Calculated properties

C18H8N4O2 (P21/c) (at 2 GPa) was studied in rVV10 (remark: without LO-TO splitting), where its top zone-centre optical mode equals 3156 cm-1.

C6Cl4O2 (P21/c) (at 4.5 GPa) was studied in HLE16, where its harmonic mean of the directional hole effective masses equals 2.360 m_e.

Within r2SCAN meta-GGA, Ba3PbW2O6F8 (P1) (on the lattice of Ba3CaW2O6F8) (remark: doubtful) is found to have a conduction-band effective mass of 2.30 m_e.

intermetallic Co2Ir3Al4 (Pmmm) was studied in PET-OMat-S (machine-learned potential), where its lowest Γ-point phonon frequency excluding acoustic modes (imaginary reported as negative) equals -51.81 cm-1.

TlSbP2S6 (P21) was studied in PET-MAD-S 1.6 (machine-learned potential), where its atomic volume equals 25 Å3/atom.

Within PET-OMat-S (machine-learned potential), FeCo3Pd3 (Cm) is found to have a lowest Γ-point phonon frequency excluding acoustic modes (imaginary reported as negative) of 86.54 cm-1.

Within PET-OMat-S (machine-learned potential), Co2Ti3Ge4 (C2/m) is found to have a bulk elastic modulus of 136 GPa.

Within DFT (PBEsol), intermetallic Ni2Pd4Cu3Al3 (P3m1) is found to have a formation enthalpy of -0.4 eV atom⁻¹.

ordered Mg0.6Hg0.4Te (I-4m2) was studied in PET-MAD-S 1.6 (machine-learned potential), where its lowest Γ-point phonon frequency excluding acoustic modes (imaginary reported as negative) equals 19.71 cm-1.

Within vdW-DF-cx, Sr2Ca2SbBiSe (I4mm) is found to have a calculated band gap Eg of 0.7 eV.

A nanosheet of InB3N2P2 was studied in N12-SX, where its calculated band gap Eg equals 1.8 eV.

Within r2SCAN meta-GGA, a nanosheet of ordered NbS1.5Te0.5 (+1.6% uniaxial strain along a shortest lattice vector) is found to have a D(E) averaged from about 0.2 eV below to about 0.2 eV above EF of 0.728 states/eV per atom, a strain energy per atom of 1.970 meV/atom and a uniaxial stress (tension positive) of 1.273 N/m.

Within DFT (PBEsol), Pb4SnSe2Te3 (R-3m) (+1.5% biaxial strain in the (0001) plane) (remark: doubtful: the gap is so narrow that the bands may be crossed or inverted) is found to have a calculated Eg (direct) of 0.279 eV.

Within r2SCAN meta-GGA, La3YBiSb3 (Amm2) is found to have a formation enthalpy of -1.4 eV atom⁻¹.

Within DFT-LDA, Si4AsN3O2 (P1) (P1 order with 42% unlike pairs) (remark: doubtful: it includes the strain energy of another functional's geometry) is found to have a relative energy taking the P1 atomic ordering with 54% unlike-species pairs as zero of -25.54 meV/atom.

Ta3V2CN4 (P3m1) was studied in rVV10, where its formation enthalpy equals -0.9 eV atom⁻¹.

Within DFT-LDA, the tin arsenide Sn3As4 (P-43m) is found to have a harmonic mean of the directional hole effective masses of 0.351 m_e.

the titanium cadmium iodide Ti2CdI4 (C2/m) was studied in LAK (remark: doubtful: the gap is so narrow that the bands may be crossed or inverted), where its calculated band gap Eg equals 0.1 eV.

the cesium hafnium oxide Cs2HfO3 (Cmcm) was studied in DFT (PBEsol), where its calculated Eg (direct) equals 4.021 eV.

Within r2SCAN+D3(BJ), C6H4S4 (P21/c) (at 3 GPa) is found to have a harmonic mean of the directional hole effective masses of 1.571 m_e.

Sb3Te3O (P63/m) was studied in DFT (PBEsol) (remark: doubtful), where its D(E) averaged from about 0.4 eV below to about 0.4 eV above EF equals 0.353 states/eV per atom.

Within QSGW, chalcopyrite magnesium silicon arsenide (I-42d) is found to have an optical absorption threshold at 10 per micron of 3.045 eV, an optical reflectivity at a wavelength of 589 nm of 27.58 %, a n(589 nm) of 3.212, an extinction coefficient at 589 nm of 0.000, a n(193 nm) of 1.783 and an extinction coefficient at 193 nm of 2.483.

Ag2TlSe2 (I4/mmm) was studied in DFT-LDA, where its D(E) averaged from about 0.2 eV below to about 0.2 eV above EF equals 0.695 states/eV per atom.

Within r2SCAN meta-GGA, intermetallic V2Pt3Zn (P4/mmm) is found to have a D(E) averaged from about 0.2 eV below to about 0.2 eV above EF of 0.560 states/eV per atom.

Within r2SCAN meta-GGA, 21R-silicon carbide (at 6 GPa) is found to have a harmonic mean of the directional hole effective masses of 0.615 m_e. Experiment gives SiC (6H, P63mc) a hole mass of 1 m_e (p-type, Hall measurements).

TiNbCo2Cu (Ama2) was studied in r2SCAN meta-GGA, where its mass density equals 7.970 g/cm3, its ⟨dNN⟩ equals 2.434 angstrom, its lattice parameter a equals 5.853 angstrom, its b lattice parameter equals 9.588 angstrom and its lattice parameter c equals 9.569 angstrom.

Within r2SCAN meta-GGA, LaPS (Pnma) (-1.5% uniaxial strain along [100]) is found to have a harmonic mean of the directional hole effective masses of 2.187 m_e, a strain energy per atom of 2.314 meV/atom and a longitudinal stress in uniaxial tension (+) or compression (−) of -2.087 GPa.

CaSbS3 (R-3) was studied in r2SCAN+D3(BJ), where its atomic volume equals 26 Å3/atom.

Within r2SCANh, Cd6BeS3Te4 (R3m) is found to have a calculated band gap Eg of 1.0 eV.

Within DFT-LDA, Mo2S2SeTe (P3m1) (-3% biaxial strain in the (0001) plane, other dimensions held) is found to have a conduction-band effective mass of 0.49 m_e.

Within DFT (PBEsol), L12 Fe3Ge (+3% biaxial strain in the (001) plane) is found to have an atomic volume of 12 Å3/atom. Experimentally, unstrained Fe3Ge (P63/mmc) has a volume of 12.21 Å³/atom (diffraction).

the tantalum tin sulfide TaSn2S6 (C2/m) was studied in HSE06+D3(BJ), where its formation enthalpy equals -0.8 eV atom⁻¹.